Simulation summary

Crystal; Space group; System; Method; Result; measured
Hf3TaC4; Pm-3m, No. 221; -; r²SCAN; "mass per unit volume 13.13 g/cm³; signed distance to the hull of all other phases (positive above) 15 meV atom⁻¹; cohesive energy 8.19 eV/atom; electronic density of states at the Fermi level N(EF) 0.18 per eV per atom"; -
ScGe3; Pm-3m, No. 221; -; r²SCAN; net magnetization 0.00 Bohr magnetons per atom; -
Mn2Fe2AsS; Cmcm, No. 63; -; r²SCAN; formation enthalpy -0.47 eV/atom; -
CaAlSiO4F; C2/c, No. 15; -; r²SCAN; lattice thermal conductivity along the most conductive direction at room temperature (BTE, r2SCAN) 9.38 W/(m K); -
MgCd3Si4As8; P1; -; HSEsol; "computed direct band gap 1.83 eV; computed band gap in the presence of spin-orbit coupling 1.76 eV; mass per unit volume 4.78 g/cm³; signed distance to the hull of all other phases (positive above) 3 meV atom⁻¹"; -
Ba6Sn2OS; P2_1/c, No. 14; -; r²SCAN; "modulus of rigidity (G) 16 GPa; Young's modulus 42 GPa"; -
LuBiAlTe3; P-3m1; -; r2SCAN+D4; formation enthalpy -0.82 eV/atom; -
Zn9Ga4Te11 (010); Cm, No. 8; -; r²SCAN; E_surf 0.31 J m⁻²; -
CsK8Br (100); I4/mmm, No. 139; -; r2SCAN+rVV10; E_surf 0.16 J m⁻²; -
YCBr; C2/m, No. 12; -; r²SCAN; "r2SCAN Fermi-surface spread of the superconducting gap Δk, including any spin-orbit correction 25 %; London magnetic penetration depth of the defect-free crystal (r2SCAN plus any SOC correction) 71 nm; ξ_clean (r²SCAN, incl. spin-orbit coupling correction, if any) 87 nm; r2SCAN λ⟨ω²⟩ with spin-orbit correction where applied 1232 meV²; r2SCAN logarithmically averaged phonon energy ħω_log, with the spin-orbit coupling correction if any 21.4 meV"; -
gold(I) sulfide; P4/nmm, No. 129; -; r2SCAN+rVV10; net magnetization 0.00 Bohr magnetons per atom; -
BaLa2O4; Pnma; -; r²SCAN; formation enthalpy -3.43 eV/atom; -
FeNiSi2; P2_1, No. 4; -; r²SCAN; cell volume per atom 10.8 Å³/atom; -
Ba2SrAg3Cu3Si3Te12; P1, No. 1; -; r²SCAN; bulk elastic modulus 37 GPa; -
Al8Si15As9; P-4m2, No. 115; temperature: 300; r²SCAN; "4ph scattering rate Γ_4ph normalised by the total rate for heat-carrying modes at room temperature (BTE with r2SCAN force constants) 11.0 %; κ-weighted median phonon MFP (r2SCAN, BTE, 300 K) 160.9 nm"; -
PbTe3; P4/mmm; -; r2SCAN+rVV10; net magnetization 0.00 Bohr magnetons per atom; -
Sc8N7; Fm-3m, No. 225; -; GGA-PBEsol; line resistivity at 8 nm linewidth and 300 K (square cross-section) 51.7 uOhm cm; -
V2SiO5 (010); P-1, No. 2; -; r²SCAN; E_surf 1.24 J m⁻²; -
3R-Nb2CS2; -; -; r²SCAN; "modulus of rigidity (G) 36 GPa; Young's modulus 89 GPa"; -
CuMg4O5; C2, No. 5; -; r2SCAN+U; net magnetization 0.00 Bohr magnetons per atom; -
NaY2Hf4C2N5; R-3m, No. 166; -; GGA-PBEsol; computed band-gap energy 0.23 eV; -
YInAl (10-14); P6_3/mmc, No. 194; -; r²SCAN; E_surf 0.99 J m⁻²; -
RhTaO4; I41md; -; r²SCAN; bulk elastic modulus 249 GPa; -
Ag2NOF7; P1, No. 1; -; r2SCAN+rVV10; cell volume per atom 14.5 Å³/atom; -
InPF6; R-3; -; r²SCAN; "modulus of rigidity (G) 6 GPa; Young's modulus 16 GPa"; -
BaMg2Zn4; I4/mmm, No. 139; -; r²SCAN; "spectral bandwidth of optical hyperbolicity 0.00 eV; C* 0.0; L* value 88; color coordinate a* 0.00; b* color value (+ yellow, − blue) 0.0; lowest principal plasma energy 4.10 eV"; -
GaAlN2; P3m1; -; r²SCAN; lattice thermal conductivity along the most conductive direction at room temperature (BTE, r2SCAN) 213.18 W/(m K); -
PrTiN2; Pnma, No. 62; -; r²SCAN; cell volume per atom 13.3 Å³/atom; -
BiCdO2I; Pnma, No. 62; -; HSE06+D3; "computed direct band gap 2.97 eV; mass per unit volume 7.10 g/cm³; signed distance to the hull of all other phases (positive above) 33 meV atom⁻¹"; BiCdO2I (alloy, I4/mmm): band gap = 2.52 eV (nanostructure, optical absorption edge)
K2LiCoH6; Fm-3m; -; HSE; computed band-gap energy 4.15 eV; -
Li2PdSn; F-43m, No. 216; -; r²SCAN; cell volume per atom 15.9 Å³/atom; -
CrMnSi4; P6222; -; r²SCAN; computed band-gap energy 0.44 eV; -